Computed values

nickel tantalum oxide NiTa2O6 in P42/mnm, Mn_Ta center, 1-in-8 replacement
functional: r2SCAN-L
maximum spin magnetic moment on a single atom: 2.714 μB

barium vanadium oxide Ba5V5O14 in P-3m1
functional: r2SCAN+D3(BJ)-ATM
maximum spin magnetic moment on a single atom: 1.759 μB

CdCrF6 in R-3
functional: r2SCAN+rVV10
maximum spin magnetic moment on a single atom: 1.723 μB

TlRuTeO6 in P312, (11-20) face, 5.3 Å thin film
functional: HISS
maximum spin magnetic moment on a single atom: 0.787 μB

scandium manganese sulfide Sc2MnS4 in I41/amd
functional: LDA
remark: not the ground state
maximum spin magnetic moment on a single atom: 4.321 μB
lab value: Sc2MnS4 (cubic spinel, Fd-3m): ordered moment 5.27 μB (single crystal, for Mn, 1.38 K, single-crystal neutron diffraction refinement)

beryllium zinc sulfide BeZnS2 in I-42d, Cu_Zn center, 1-in-8 replacement
functional: r²SCAN
maximum spin magnetic moment on a single atom: 0.366 μB

titanium vanadium gallium sulfide Ti2V2GaS8 in Imm2
functional: HISS
maximum spin magnetic moment on a single atom: 2.103 μB

magnesium gadolinium aluminum sulfide MgGd3AlS7 in P63
functional: r²SCAN
maximum spin magnetic moment on a single atom: 7.004 μB

strontium uranium copper sulfide Sr2UCu2S5 in C2/m, (010) face, 5.9 Å thin film
functional: HSE06
maximum spin magnetic moment on a single atom: 2.296 μB

UAg2Tl2Se4 in C2/m, (010) surface, 6.3 Å film
functional: BEEF-vdW
maximum spin magnetic moment on a single atom: 1.194 μB

fergusonite NbGdO4
functional: BEEF-vdW
maximum spin magnetic moment on a single atom: 6.759 μB

lead manganese oxide PbMn2O6 in P-31m
functional: HSE06
remark: not the ground state
maximum spin magnetic moment on a single atom: 2.688 μB

vanadium iron aluminum silicide VFe4AlSi2 in R-3m, (11-20) face, 3.9 Å thin film
functional: r²SCAN
remark: doubtful
maximum spin magnetic moment on a single atom: 2.523 μB

potassium sodium chromium hydride K2NaCrH6 in Fm-3m, (110) face, 11.4 Å thin film
functional: r²SCAN
maximum spin magnetic moment on a single atom: 3.026 μB

copper niobium oxide CuNb2O6 in P-1, (100) face, 14.6 Å thin film
functional: PBEsol
remark: not the ground state
maximum spin magnetic moment on a single atom: 0.601 μB

MnSe2O5 in C2/c
functional: r2SCAN+rVV10
maximum spin magnetic moment on a single atom: 4.373 μB